First-principles data

ClCuInP in P-6m2 by SevenNet-0 (machine-learned potential) => formation energy 0.05 eV per atom
willemite-II silicon nitride by PBE+D3(BJ) => volume 9.6 Å³ per atom [experiment: Si3N4 (P63/m): volume = 10.39 Å³/atom (200 K, diffraction)]
cubic perovskite barium titanate, optimized at 4 GPa from an initial I4/mcm cell by PBEsol => density 6.322 g/cm³, mean distance to the nearest neighbour 2.134 Å, shortest distance from Ti to another atom 1.971 Å [experiment: BaTiO3 (cubic, Pm-3m) at ambient pressure: density = 6.02 g/cm³]
AgLaPbSb in P4/nmm by PBE => volume 27.6 Å³ per atom
Si3Sn in C2/m by HSE06@PBE => theoretical band gap 0.83 eV
As4Ca3In2 in Pnnm, +3% (010) biaxial strain by PBEsol => longest distance from As to its first shell of neighbours 3.534 Å, strain normal to the (010) plane -1.862 %
NbTa in R-3m by PET-OMat-S (machine-learned potential) => formation energy 0.29 eV per atom
Pb2FeNbO6 in P4/mmm, -0.8% uniaxial strain along [001] by PBEsol => lattice constant a 3.959 Å, lattice constant c 7.856 Å, density 8.886 g/cm³, mean distance to the nearest neighbour 2.101 Å, shortest distance from O to its first shell of neighbours 1.961 Å, longest distance from O to its first shell of neighbours 1.980 Å [experiment: unstrained PbNb0.5Fe0.5O3 (alloy, rhombohedral perovskite, R3m): density = 8.47 g/cm³ (ceramic, 298 K, X-ray density, X-ray diffraction)]
GeS4Sb2 in R3m, -1.6% (0001) biaxial strain by rev-vdW-DF2 => strain normal to the (0001) plane 1.824 %
Ge3Si in P3m1, strained +5.4% in shear between [1-100] and [0001] by PET-OMAD-S (machine-learned potential) (remark: without LO-TO splitting) => highest zone-center phonon frequency 389 cm⁻¹
Cd2RuSc in Fm-3m, fixed ScRuGa2 cell by r2SCAN => mean distance to the nearest neighbour 2.707 Å, mean distance from the Cd site to its 8 nearest neighbours 2.707 Å
YTaO4 in P-4m2 by MACE-MPA-0 (machine-learned potential) => volume 11.7 Å³ per atom [experiment: YTaO4 (P2/c): volume = 12.25 Å³/atom (diffraction)]
CGe3Sn4 in P-43m, at 1.5 gigapascals by PBE => volume 25.5 Å³ per atom
O4SnTi in Pmn2_1 by CHGNet 0.3.0 (machine-learned potential) => volume 11.6 Å³ per atom
GeSb2Sc2Se7 in P-3m1, -1.5% (0001) biaxial strain by LDA (remark: doubtful) => hole mass (harmonic mean over directions) 0.668 m_e
Pt4Ni4Pd3Si5 in Pm, +0.75% shear strain between [010] and [001] by PET-OMat-S (machine-learned potential) => energy relative to the unstrained cell 0.159 meV/atom, shear stress 0.484 GPa
FeSi-type osmium monosilicide, (111) biaxial strain, ε∥ = +2%, ε⊥ = 0 by GW (G0W0 from PBE) => theoretical band gap 0.82 eV [experiment: unstrained OsSi (P213): band gap = 0.34 eV (direct)]
FeSeTe in Pmn2_1 by PBEsol => shear modulus (Hill average) 88.96 GPa, Young's modulus (Hill average) 214.7 GPa, Poisson's ratio (Hill average) 0.207, longitudinal speed of sound in a polycrystal 5.477 km/s, transverse speed of sound in a polycrystal 3.331 km/s
GaIn2NSb2 in P3m1 by PBE => lowest optical phonon at the zone centre (negative if imaginary) 32.61 cm⁻¹
hcp ruthenium, +1% (0001) biaxial strain by PBEsol (remark: without LO-TO splitting) => highest zone-center phonon frequency 270 cm⁻¹
CuRh in R-3m, at 12 gigapascals by PBE => volume 12.5 Å³ per atom
Mg3HgSTe3 in Pmm2 by PBE0+D3(BJ)-ATM => theoretical smallest direct gap 2.624 eV
AlAsBN in R3m by PET-OMat-S (machine-learned potential) => lowest optical phonon at the zone centre (negative if imaginary) 153.5 cm⁻¹
CoLiOSe in R3m, at 1.5 gigapascals by r2SCAN => mean electron effective mass 2.12 electron masses